According to GW (G0W0 from PBE), hexagonal GaN (P63/mmc, #194) has a computed band gap of 2.32 eV. As measured, GaN (wurtzite, P63mc) has a band gap of 3.42 eV.
At the SevenNet-0 (machine-learned potential) level, monoclinic Ta3W4Ag (Pm, #6) shows a volume of 16.9 Å³/atom.
According to TPSS, trigonal Ti3Ta2Nb3C4 (P3m1, #156) has a density of states within about 0.4 eV of the Fermi level of 0.692 states/eV per atom.
According to PET-MAD-S 1.6 (machine-learned potential), trigonal Ti2VCN2 (P-3m1, #164) has a volume of 9.4 Å³/atom.
At the GW (G0W0 from PBE) level, tausonite (SrTiO3) (-4.5% biaxial strain in the (001) plane, other dimensions held) shows a computed band gap of 3.38 eV. Experiment gives unstrained SrTiO3 (cubic perovskite, Pm-3m) a band gap of 3.2 eV.
According to r2SCAN, trigonal CdZnO2 (P3m1, #156) has a transverse speed of sound in a polycrystal of 1.993 km/s and an elastic Debye temperature of 279.4 K.
According to r²SCAN+D3(BJ), monoclinic NbS2Cl2 (C2/m, #12) (-0.8% uniaxial strain along [100]) has a volume of 21.4 Å³/atom. As measured, unstrained NbS2Cl2 (C2/m) has a volume of 21.75 Å³/atom (diffraction).
At the PBE level, trigonal Fe2SeTe (P-3m1, #164) shows a largest spin moment on one atom of 2.674 μB.
According to PBEsol, rhombohedral MgZnTe2 (R3m, #160) (remark: doubtful) has a static dielectric constant of 9.8.
At the PBEsol level, Mg4CdO5 (Immm) (at 2 GPa) shows a longest distance from Mg to its first shell of neighbours of 2.203 Å and a change in volume of -1.247 %.
At the PBE level, a sheet of PbBr2 shows a mean distance to the nearest neighbour of 3.078 Å, a height between the outermost atoms of 3.334 Å, a lattice constant a of 4.482 Å and a mean distance from the Br site to its 3 nearest neighbours of 3.078 Å.
At the PBE+U level, La3Mn5HfO14 (P321) shows a magnetic moment of 0.87 μB/atom.
At the PET-MAD-S 1.6 (machine-learned potential) level, monoclinic HfTi5C3N3 (Cm, #8) shows a shear modulus (Hill average) of 176.6 GPa, a Young's modulus (Hill average) of 431.6 GPa, a Poisson's ratio (Hill average) of 0.223, a longitudinal speed of sound in a polycrystal of 8.593 km/s, a transverse speed of sound in a polycrystal of 5.134 km/s and an elastic Debye temperature of 778.9 K.
At the PET-OMat-S (machine-learned potential) level, TiCo2Be (Fm-3m) (+2.25% biaxial strain in the (110) plane) shows a volume of 11.2 Å³/atom.
According to PBE+U, Co2NbOsO7 (Cc) has a magnetic moment of 0.00 μB/atom.
According to HSE06@PBE, cubic perovskite CsCaF3 (Pm-3m) (+1% biaxial strain in the (001) plane) has a computed smallest direct gap of 8.944 eV.